First-principles data

Fe₂NiPt intermetallic (I4/mmm)
functional: DFT-r2SCAN
remark: metallic, and in good metals electrons carry most of the heat
K/μ: 2.62
longitudinal elastic wave velocity (vl): 5.01 km/s
vt: 2.52 km/s
average sound velocity: 2.82 km/s
characteristic Debye temperature Θ: 361 K
minimum phonon thermal conductivity: 1.0 W m-1 K-1

La₂RuGa₆ intermetallic (Fm3̄m)
functional: DFT-r2SCAN
position of the reflectivity dip: 530 nm
reflectance at the dip minimum: 47 %

Zr₄CuGa₃ intermetallic (Pmm2)
functional: DFT-r2SCAN
EFG tensor eigenvalue Vzz for Cu: 1.96 ×10²¹ V/m²
asymmetry parameter η of the Cu EFG tensor: 0.88
modulus of the copper nuclear quadrupole coupling e²Qq/h: 10.4 MHz
Cu NQR frequency ν_NQR (highest line): 5.83 MHz

cesium rubidium uranium fluoride CsRb₂UF₆ (R3)
functional: r2SCAN+U
energy separation between the spin-up and spin-down valence band maxima: 5.80 eV
spin splitting between the conduction band edges: 0.06 eV

Na₃LiMo₂O₈·6H₂O (R3c)
functional: DFT-r2SCAN
atomic volume: 10.5 Å³/atom
observed: volume 10.72 Å³/atom (diffraction)

La₃AsNS (P2₁/m)
functional: r2SCAN+rVV10
number of electrons in occupied 5d states per La atom: 1.7
EF-referenced center of mass of the occupied La 5d partial DOS: -2.98 eV
number of electrons in occupied 4f states per La atom: 0.2
EF-referenced center of mass of the occupied La 4f partial DOS: -2.43 eV
number of electrons in occupied 4s states per As atom: 1.5
EF-referenced center of mass of the occupied As 4s partial DOS: -10.34 eV

Fr2AgBiI6 (Fm-3m)
functional: r2SCAN+rVV10
density of states effective mass for electrons: 0.56 m₀
conduction-band effective DOS at room temperature: 1e+19 cm⁻³
energy distance from the lowest conduction band to the next: 2.27 eV
hole effective mass: 0.38 m₀
hole DOS effective mass: 1.1 m₀
NV (300 K): 2.9e+19 cm⁻³

CaHfSi₂O₇ (C2)
functional: DFT-r2SCAN
C11: 280 GPa
C12: 91.6 GPa
C13: 111 GPa
C22: 215 GPa
C23: 128 GPa
C33: 235 GPa